Calculated properties

- Hf3V2CN4 [R3m]: TPSS (remark: doubtful) magnetic moment 0.04 μ_B/atom
- Dy2O2Te [I4/mmm], +1.5% (001) biaxial strain: DFT-PBE magnetic moment 1.98 μ_B/atom
- Li2CoMn3O8 [R-3m], +3% uniaxial strain along [11-20]: DFT-PBE magnetic moment 0.57 μ_B/atom
- Mn3Cu3Sn2 [P-6m2]: DFT-PBEsol magnetic moment 1.02 μ_B/atom
- RhCoIr2 [C2/m]: DFT-PBE (remark: not the ground state) magnetic moment 0.47 μ_B/atom
- RuCuHg2 [P4/mmm]: DFT-PBE magnetic moment 0.27 μ_B/atom
- CrTi6C4Nb [P-6m2]: DFT-PBE magnetic moment 0.18 μ_B/atom
- CoFe [R-3m]: WC magnetic moment 2.03 μ_B/atom; vs expt.: CoFe (CsCl type (B2), Pm-3m): saturation moment per atom 2.35 μB (atomically ordered)
- VFeCoGe [F-43m]: optB86b-vdW magnetic moment 0.49 μ_B/atom; vs expt.: VFeCoGe (alloy, Im-3m): saturation moment per atom 0.4481 μB (100 K, magnetization isotherm to 3 T)
- CrSeO4 [C2/c], cell parameters taken from PdSeO4: TPSS magnetic moment 0.67 μ_B/atom
- Ba2MnAs2O8 [C2/m]: DFT-r2SCAN magnetic moment 0.00 μ_B/atom
- CaVCl5 [C2/c]: DFT-PBEsol magnetic moment 0.29 μ_B/atom
- TiNbO4 [P-4m2]: DFT-PBEsol magnetic moment 0.15 μ_B/atom
- MnFePt [Fmm2], cell parameters taken from MnFeNi: RPBE magnetic moment 0.00 μ_B/atom
- NiFe [I4_1/amd]: DFT (LDA) magnetic moment 1.59 μ_B/atom; vs expt.: Fe0.5Ni0.5 (alloy, Fm-3m): saturation moment per atom 1.56 μB (single crystal, 300 K, disordered, volume magnetization)
- NaLaRu2O6 [Imm2]: DFT-r2SCAN magnetic moment 0.40 μ_B/atom